Calculated properties

With MACE-MPA-0 (machine-learned potential), we obtain for NbCu2 (I4/mmm) an E_f of 0.03 eV atom⁻¹. Calculations on monoclinic Ti4Si3Ge (No. 10) (ε_[100] = +3%, uniaxial) with DFT-LDA yield a theoretical Eg of 0.00 eV. Calculations on alpha-NbO2 ((001) biaxial strain, ε = -1%) with DSH yield a theoretical Eg of 1.63 eV. Experimentally, unstrained NbO2 (I41/a) has a band gap of 0.88 eV. With r²SCAN, we obtain for D0a Ni3Ta a unit-cell edge length a of 4.206 Å, a b of 5.060 Å, a c-axis lattice parameter of 4.507 Å, a mass density of 12.36 g/cm^3 and an avg. NN distance rNN of 2.504 Å. As measured, Ni3Ta (Pmmn) has a = 4.24, b = 5.1, c = 4.52 Å (diffraction, on the paper's own axes). Calculations on orthorhombic GeClF3 (No. 36) (P = 3 GPa) with DFT-LDA yield a conduction-band effective mass of 0.53 m0. With MACE-MPA-0 (machine-learned potential), we obtain for NaLiGe2Cl6 (R3) a mean atomic volume of 28.7 Å³ per atom. Calculations on orthorhombic Al6Rh2IrCo2Ru (No. 25) with r²SCAN yield a mass density of 8.529 g/cm^3, an avg. NN distance rNN of 2.515 Å, a unit-cell edge length a of 2.942 Å, a b of 5.847 Å, a c-axis lattice parameter of 8.816 Å and an average nearest-neighbor distance at the 14-coordinate Ir site of 2.740 Å. Calculations on trigonal U3O8 (No. 162) (+1.8% shear deformation between [1-100] and [11-20]) with GGA-PBEsol yield a net magnetic moment μ of 0.18 Bohr magnetons per atom.